Q: What does DFT (PBE) give for WN (tungsten mononitride) [P6$_{3}$/mmc]?
A: The volume is 10.2 Å³ per atom.
Experiment gives WN (P-6m2) a volume of 10.23 Å³/atom (diffraction).

Task: estimate the DFT (PBEsol) result for AuPd [R-3m] (biaxially strained by +3.6% in the (10-10) plane).
Answer: volume 16.2 Å³ per atom

Task: estimate the DFT (PBE) result for YTaO$_{4}$ (yttrium orthotantalate) [Cmmm].
Answer: volume 13.5 Å³ per atom
Measurements on YTaO4 (P2/c) find a volume of 12.22 Å³/atom (diffraction).

Q: What does rev-vdW-DF2 give for WMoTe$_{4}$ [P-3m1]?
A: The volume is 25.4 Å³ per atom.

Q: What does DFT (PBEsol) give for Pb$_{2}$ZrTiO$_{6}$ (lead zirconate titanate 50/50) [I4mm] (biaxially strained by -1% in the (001) plane)?
A: The volume is 13.3 Å³ per atom.

Task: estimate the PET-OMAD-S (machine-learned potential) result for ZnCuZr$_{2}$Si$_{4}$ [P-4m2].
Answer: volume 15.3 Å³ per atom

Task: estimate the MACE-MPA-0 (machine-learned potential) result for CrRb$_{3}$Br$_{6}$ [I4/mmm] (P = 2 GPa).
Answer: volume 37.3 Å³ per atom

Q: What does PET-OMAD-S+D3(BJ) (machine-learned potential) give for YOI (yttrium oxide iodide) [P4/nmm]?
A: The volume is 21.6 Å³ per atom.

Task: estimate the rVV10 result for SbGe$_{2}$BiSe$_{5}$ [P3m1].
Answer: volume 27.2 Å³ per atom

Task: estimate the PW91 result for Y2PN [P4/mmm].
Answer: volume 18.9 Å³ per atom

Task: estimate the PET-MAD-S 1.6+D3(BJ) (machine-learned potential) result for vacancy-ordered double perovskite cesium hexachlorotellurate(IV) (biaxially strained by -1% in the (001) plane).
Answer: volume 31.0 Å³ per atom
Experiment gives unstrained Cs2TeCl6 (Fm-3m) a volume of 31.65 Å³/atom (diffraction).

Q: What does GFN1-xTB (tight binding) give for W$_{2}$SSe$_{3}$ [P3m1] (biaxially strained by +1.5% in the (0001) plane)?
A: The volume is 18.8 Å³ per atom.

Task: estimate the DFT (PBEsol) result for Re$_{4}$As$_{6}$S$_{3}$ [R3m] (uniaxial strain ∥ [11-20]: +2%).
Answer: volume 18.7 Å³ per atom

Q: What does DFT (PBEsol) give for Al$_{2}$NiRu [P4/mmm] (biaxially strained by -1% in the (110) plane)?
A: The volume is 12.4 Å³ per atom.

Task: estimate the PET-OMat-S (machine-learned potential) result for SnGeN$_{2}$ [Ima2] (biaxially strained by -3% in the (010) plane).
Answer: volume 13.8 Å³ per atom

Q: What does MACE-MPA-0 (machine-learned potential) give for PtPd$_{2}$Cs$_{2}$S$_{4}$ [Fmmm]?
A: The volume is 28.6 Å³ per atom.

Task: estimate the SevenNet-0 (machine-learned potential) result for Zn$_{3}$Cd$_{4}$MgO$_{8}$ [Pm] (uniaxial strain ∥ [001]: +2.4%).
Answer: volume 14.6 Å³ per atom

Q: What does PET-MAD-S 1.6 (machine-learned potential) give for V2N [I41/amd]?
A: The volume is 10.5 Å³ per atom.

Q: What does DFT (PBEsol) give for InScYN$_{3}$ [I4mm]?
A: The volume is 12.8 Å³ per atom.

Q: What does PBE+D3(BJ) give for SbNbP2Cl2 [P3m1]?
A: The volume is 21.4 Å³ per atom.

Task: estimate the PET-OMat-S (machine-learned potential) result for VGeSi [Fdd2] (uniaxial strain ∥ [100]: +1.5%).
Answer: volume 13.9 Å³ per atom

Task: estimate the DFT (PBEsol) result for Au$_{4}$Co$_{4}$YLaAs$_{4}$ [Pm] (uniaxial strain ∥ [100]: +1%).
Answer: volume 16.8 Å³ per atom

Task: estimate the DFT (PBEsol) result for CdAs$_{2}$O$_{6}$ (cadmium metaarsenate) [P-31m] (biaxially strained by -0.75% in the (0001) plane).
Answer: volume 11.1 Å³ per atom
Measurements on unstrained CdAs2O6 (P-31m) find a volume of 10.91 Å³/atom (293 K, diffraction).

Task: estimate the DFT (r2SCAN) result for Cd2SeS [Pmn21] (+1% biaxial strain in the (001) plane).
Answer: volume 27.3 Å³ per atom

Task: estimate the PET-OMat-S (machine-learned potential) result for ZrTi$_{2}$VN$_{4}$ [P2/m].
Answer: volume 10.1 Å³ per atom

Q: What does BLYP give for Al$_{2}$NiCo [Pmn2$_{1}$]?
A: The volume is 13.5 Å³ per atom.

Task: estimate the DFT (PBEsol) result for Mg$_{4}$Se$_{3}$Te [Cm].
Answer: volume 27.8 Å³ per atom

Q: What does DFT (PBEsol) give for FeSi-type osmium monosilicide [P2$_{1}$3] (biaxially strained by +2% in the (111) plane)?
A: The volume is 13.7 Å³ per atom.
In the lab, unstrained OsSi (P213) shows a volume of 13.22 Å³/atom (diffraction).

Task: estimate the PET-OMat-S (machine-learned potential) result for PtCoTe$_{2}$ [P-3m1].
Answer: volume 19.9 Å³ per atom

Q: What does DFT (PBEsol) give for ZrNbSiGe [Pmm2]?
A: The volume is 17.0 Å³ per atom.

Q: What does r²SCAN+rVV10 give for Mo [Fm-3m]?
A: The volume is 15.8 Å³ per atom.
In the lab, Mo (Im-3m) shows a volume of 15.57 Å³/atom (diffraction).

Q: What does CHGNet 0.3.0 (machine-learned potential) give for NbTiZrN$_{3}$ [Imm2] (biaxially strained by -0.8% in the (001) plane)?
A: The volume is 10.9 Å³ per atom.